Calculated properties

With DFT (PBE), we obtain for a (1 1 1)-oriented cubic F2Sr surface (Fm-3m) (13.5 Å film) an electron affinity of 1.36 eV.
With PBE+D4, we obtain for the (110) surface of zinc-blende GaP (F-43m) (15.4 Å film) an electron affinity of 4.18 eV. In the lab, it shows an electron affinity of 3.74 eV ((110) face, photoemission ionisation energy less the band gap).
With HSEsol, we obtain for a (0 1 0)-oriented Cu2S3Sn surface (Cc) (5.8 Å film) an electron affinity of 4.81 eV.
Calculations on a (1 0 0)-oriented α-cristobalite-like CO2 surface (4.1 Å film) with HSE06@PBE yield an electron affinity of 2.54 eV.
Calculations on a (11-20)-oriented CdMgSTe surface (R3m) (4.3 Å film) with DFT (r2SCAN) yield an electron affinity of 3.23 eV.
With DFT-LDA, we obtain for a (0 0 1)-oriented MgO surface (Fm-3m) (10.4 Å film) an electron affinity of 1.74 eV. As measured, MgO (Fm-3m) has an electron affinity of 1 eV.
With DFT (PBEsol), we obtain for a (1 1 0)-oriented C surface (Fd-3m) (5.0 Å film, hydrogen-capped) an electron affinity of 1.13 eV.
Calculations on an isolated sheet of Janus SSeSn (P3m1) (2 layers) with vdW-DF2 (remark: doubtful) yield an electron affinity of 5.68 eV.